Simulation summary

* GaAl2P3 (I-4m2), +1% biaxial strain in the (100) plane: LDA (remark: doubtful) CBM effective mass 0.33 m0
* trigonal ordered MgS$_{0.5}$Se$_{0.25}$Te$_{0.25}$ (#156): SCAN harmonic mean of the directional hole effective masses 0.497 m0
* triclinic SnSiGeO$_{6}$ (#1), -1.5% biaxial strain in the (001) plane: r2SCAN (remark: doubtful) harmonic mean of the directional hole effective masses 4.087 m0
* trigonal SnSi$_{5}$C$_{6}$ (#156), -1.2% biaxial strain in the (0001) plane: PBE out-of-plane strain ε$_{⊥}$ for the (0001) orientation 0.280 %
* HfSnS2Te2, sheet, -1.5% uniaxial strain in its plane, at right angles to a shortest lattice vector: PBEsol a-axis lattice constant 3.751 Å, b-axis length 6.693 Å, ⟨d$_{NN}$⟩ 2.634 Å, vertical height h between the lowest and highest atoms 3.316 Å, minimum distance from Te to its nearest neighbors 2.882 Å, longest Te–neighbour distance in the first coordination sphere 2.957 Å
* orthorhombic ordered Hf$_{0.25}$Ti$_{0.75}$Si (#47), -2.25% uniaxial strain along [001], other dimensions held: PBEsol DOS within ~0.2 eV of E$_{F}$ 0.524 states/eV per atom, strain energy 6.420 meV per atom, stress along the uniaxial loading direction (positive for tension) -6.272 GPa
* cubic BaPbO3 (Pm-3m): MACE-MPA-0 (machine-learned potential) volume per atom 16.5 Å³/atom [measured: BaPbO3 (C2/m): volume = 15.47 Å³/atom (diffraction)]
* tetragonal Hf$_{2}$ZrSiO$_{8}$ (#119): MACE-MPA-0+D3(BJ) (machine-learned potential) volume per atom 12.1 Å³/atom
* tetragonal zinc lead oxide ZnPb$_{3}$O$_{4}$ (#99), -0.5% uniaxial strain along [100]: PBE+D3(BJ) c-axis length 9.105 Å, crystal density 8.487 g/cm3, ⟨d$_{NN}$⟩ 2.224 Å, minimum distance from O to its nearest neighbors 2.033 Å, longest O–neighbour distance in the first coordination sphere 2.357 Å, average Poisson strain 0.253 %
* Al4As6GaIn (P3m1): PBEsol calculated band gap E$_{g}$ 0.61 eV
* Tl3NSe3 (R3m): LDA calculated band gap E$_{g}$ 0.00 eV
* WMn3Zn4 (P4/mmm): PBEsol net spin moment 1.16 μB/atom
* β-Si3N4 (P63/m), -2.4% biaxial strain in the (0001) plane: non-SCC DFTB (tight binding) strain energy 23.97 meV per atom, average in-plane normal stress (+ tensile, − compressive) -15.61 GPa
* CuPt-ordered Ga2PAs (R3m): MACE-MPA-0 (machine-learned potential) volume per atom 22.2 Å³/atom
* tetragonal sodium bismuth telluride NaBiTe$_{2}$ (#141), +4.5% shear strain between [110] and [001]: r2SCAN (remark: doubtful: the cells may differ in a second way, such as a distortion that only some of them made, so their differences needn't come from the stated change) strain energy -4.158 meV per atom, τ$_{shear}$ 0.354 GPa
* rhombohedral ordered Mg$_{0.2}$Zn$_{0.8}$S$_{0.8}$Se$_{0.2}$ (#160), +1.5% biaxial strain in the (10-10) plane: MACE-MPA-0 (machine-learned potential) strain energy 3.362 meV per atom, average in-plane normal stress (+ tensile, − compressive) 1.649 GPa
* monoclinic hafnium tin sulfide HfSnS$_{4}$ (#15): PBE (remark: doubtful) CBM effective mass 0.56 m0
* GeSi3 (P3m1), +3% biaxial strain in the (0001) plane, other dimensions held: HSE06@PBE calculated band gap E$_{g}$ 0.71 eV
* tetragonal calcium copper phosphide Ca$_{2}$Cu$_{6}$P$_{5}$ (#139), +2% biaxial strain in the (001) plane: PBE a-axis lattice constant 4.093 Å, c-axis length 24.26 Å, crystal density 5.036 g/cm3, ⟨d$_{NN}$⟩ 2.462 Å, minimum distance from Ca to its nearest neighbors 3.079 Å, longest Ca–neighbour distance in the first coordination sphere 3.198 Å [measured: unstrained Ca2Cu6P5 (tetragonal, single and double Cu-P layers, I4/mmm): a = 4.017, c = 24.663 Å (300 K, powder XRD)]
* ScGe2SbTe5 (P3m1), -2% biaxial strain in the (0001) plane: HSE06 calculated E$_{g}$ (direct) 0.652 eV
* tetragonal ordered Ba$_{0.5}$Ca$_{0.5}$HfO$_{3}$ (#123): PBE (remark: doubtful) harmonic mean of the directional hole effective masses 1.316 m0
* WMo3S6Se2 (Pmm2): PBE+D3(BJ) harmonic mean of the directional hole effective masses 0.766 m0
* tetragonal intermetallic La$_{2}$CoIn$_{5}$Ga$_{5}$ (#119): WC calculated band gap E$_{g}$ 0.00 eV
* fluorite-type Al2Cu (Fm-3m): PBEsol a-axis lattice constant 5.730 Å, crystal density 4.150 g/cm3, ⟨d$_{NN}$⟩ 2.481 Å [measured: Al2Cu (θ, I4/mcm): density = 4.27 g/cm³]
* monoclinic vanadium tin sulfide VSnS$_{4}$ (#12): PBE net spin moment 0.14 μB/atom
* monoclinic TiSi$_{3}$O$_{8}$ (#12): revTPSS calculated E$_{g}$ (direct) 1.795 eV
* trigonal TaSn$_{2}$S$_{4}$Se$_{2}$ (#156), on the lattice of VSn2S4Se2: PBE+D3(BJ) DOS within ~0.2 eV of E$_{F}$ 0.252 states/eV per atom
* GeSSe, atomically thin sheet, -2% biaxial strain in its plane: PBE+D3(BJ) (remark: without LO-TO splitting) top zone-centre optical mode 361 1/cm
* α-NaOH (Cmcm): GW (G₀W₀@PBE) calculated E$_{g}$ (direct) 5.661 eV
* ScInN2 (P4/mmm), at 6 GPa: SevenNet-0 (machine-learned potential) volume per atom 11.9 Å³/atom
* trigonal ordered AlTe$_{0.25}$Se$_{0.25}$S$_{0.5}$ (#156), P3m1 order with 0% unlike pairs: PBE+D3(BJ) volume per atom 24.3 Å³/atom
* rutile (TiO$_{2}$), +2% uniaxial strain along [100]: GFN1-xTB (tight binding) calculated band gap E$_{g}$ 1.47 eV [measured: unstrained TiO2 (rutile, P42/mnm): band gap = 3.03 eV (direct forbidden)]